Calculated properties

Task: estimate the LDA result for orthorhombic Cd₂ZnTe₃ [Imm2] (-3% (010) biaxial strain).
Answer: calculated E_g (direct) 0.767 eV

Task: estimate the PET-OMat-S (machine-learned potential) result for α-quartz SiO₂.
Answer: cell volume per atom 13.3 A^3/atom
Experimentally, it has a volume of 12.56 Å³/atom (298 K, diffraction).